{"compound": "NaBa2O", "space_group": "Cmme", "method": "DFT-PBE", "formation energy [eV/atom]": -1.32}
{"compound": "iron boride (FeB)", "space_group": "Cmcm", "method": "DFT-r2SCAN", "volume [Å³/atom]": 8.1, "experimental value": "FeB (Pnma): volume = 8.23 Å³/atom (300 K, diffraction)"}